## Cs2KNiF5 (space group P4/mbm)
r²SCAN results
net moment: 0.22 μB/atom

## Mg3Cd4HgSe8 (space group Pm), -2% equibiaxial strain in (010)
LDA results
longest distance from Se to its first shell of neighbours: 2.617 Å
strain normal to the (010) plane: 2.392 %

## Fe9Co5Ni2 (space group P4/mmm)
MEAM (force field) results
bulk modulus: 203 GPa

## Ce2CoAgIn (space group Pmc21), +2% equibiaxial strain in (100)
GGA-PBE results
lattice constant a: 3.666 Å
lattice constant b: 7.871 Å
lattice constant c: 8.031 Å
density: 8.052 g/cm³
mean distance to the nearest neighbour: 2.756 Å
shortest distance from Co to its first shell of neighbours: 2.619 Å

## Ag2CdGeSe4 (space group I-42m)
SevenNet-l3i5+D3(BJ) (machine-learned potential) results
remark: without LO-TO splitting
top optical phonon: 260 cm-1

## Sn2S3Se (space group Cm), +1.2% equibiaxial strain in (100)
PBE+D3(BJ) results
energy relative to the unstrained cell: 2.767 meV/atom
mean in-plane stress, positive in tension: 1.584 GPa

## Ge2HfSnO6 (space group P4/mmm)
MACE-MPA-0 (machine-learned potential) results
remark: without LO-TO splitting
top optical phonon: 805 cm-1

## CoAgAl2 (space group P3m1)
EAM (force field) results
remark: doubtful: it relaxed to a cell whose proportions differ from the given one's by over 8%
lowest optical phonon at the zone centre (negative if imaginary): 23.92 cm⁻¹

## SiO2 (silica) (space group C2221), +1% strain applied along the [001] axis
HSE06@PBE results
theoretical band gap: 7.48 eV
lab value: unstrained SiO2 (amorphous): band gap 8.8 eV (photoconductivity threshold taken as the gap)

## PtAgCu2 (space group R3m)
EAM (force field) results
bulk modulus: 142 GPa

## rock-salt tin telluride
GGA-PBE results
bulk modulus: 41 GPa
lab value: bulk modulus 37.8 GPa (isotropic average of measured elastic constants)

## rock-salt NbC (space group Fm-3m), -4.5% biaxial strain in the (111) plane
MACE-MPA-0 (machine-learned potential) results
remark: without LO-TO splitting
top optical phonon: 503 cm-1
lab value: unstrained NbC (Fm-3m): zone-centre TO phonon 17 THz (zone-centre optical mode, TO and LO not distinguished)

## dhcp silver, +2.4% (0001) biaxial strain, out-of-plane dimension fixed
r²SCAN results
density of states within about 0.2 eV of the Fermi level: 0.265 states/eV per atom
mean Fermi velocity: 14.12 10⁵ m/s

## HfWV2Si4 (space group Pm)
GGA-PBEsol results
density of states within about 0.2 eV of the Fermi level: 0.777 states/eV per atom

## Co3Au3Sn2 (space group R3m), P = 6 GPa
LAK results
net moment: 0.71 μB/atom

## L12 Pd3Fe
GGA-PBEsol results
mean Fermi velocity: 2.936 10⁵ m/s
spin polarisation near the Fermi level: -47.71 %
largest spin moment on one atom: 3.248 μB
lab value: ordered moment 2.73 μB (Cu3Au type, for Fe, 300 K, neutron diffraction and magnetization)

## Sn2Ge3Se3Te2 (space group R3m)
PET-OMAD-S (machine-learned potential) results
bulk modulus: 40 GPa

## CeHgSn (space group P63mc)
GGA-PBEsol results
density: 10.14 g/cm³
mean distance to the nearest neighbour: 3.009 Å
lattice constant a: 4.974 Å
lattice constant c: 7.024 Å
mean distance from the Hg site to its 7 nearest neighbours: 3.096 Å

## SnPbSSe, freestanding sheet, +0.75% in-plane biaxial strain
HSE06@PBE results
remark: doubtful
ionization energy: 3.82 eV

## SrLaZnTaO6 (space group F-43m)
HSE06@PBE results
theoretical band gap: 5.36 eV

## SnGe2 (space group C2/m), +3% (001) biaxial strain, out-of-plane dimension fixed
LDA results
density of states within about 0.2 eV of the Fermi level: 0.087 states/eV per atom

## MgSO4 (magnesium sulfate) (space group Cmcm)
r²SCAN0 results
theoretical smallest direct gap: 9.008 eV

## TiTaNb2Ru4 (space group Amm2), P = 2 GPa
MS2 results
density of states within about 0.2 eV of the Fermi level: 0.921 states/eV per atom

## Pb2MoO5 (dilead molybdate) (space group C2/m), -1% strain applied along the [010] axis
LDA results
volume: 15.9 Å³/atom
lab value: unstrained Pb2MoO5 (C2/m): volume 17.19 Å³/atom (293 K, diffraction)

## Hf4CN3 (space group C2/m), initial structure: C2/m, variant 1
GGA-PBEsol results
energy of formation: -1.76 eV/atom

## Ta2O5 (tantalum pentoxide) (space group Pmmn), +1% equibiaxial strain in (001)
GGA-PBE results
energy relative to the unstrained cell: 3.924 meV/atom
mean in-plane stress, positive in tension: 4.736 GPa

## SnSi2O6 (space group C222), P = 7.5 GPa
GGA-PBE results
remark: doubtful
hole mass (harmonic mean over directions): 2.288 m_e

## Hf3MoC2N2 (space group P4mm)
MACE-MPA-0 (machine-learned potential) results
energy of formation: -1.09 eV/atom

## W2GeSiO8 (space group C2/m)
r²SCAN results
energy of formation: -2.13 eV/atom

## Li2TaSbO6 (space group R-3)
WC results
theoretical smallest direct gap: 3.261 eV

## half-Heusler ScNiBi (space group F-43m), -2.4% biaxial strain in the (001) plane, other dimensions held
GGA-PBE results
remark: without LO-TO splitting
top optical phonon: 238 cm-1

## ScAl5N6 (space group C2/m), +2% strain applied along the [010] axis
HSE results
theoretical smallest direct gap: 4.417 eV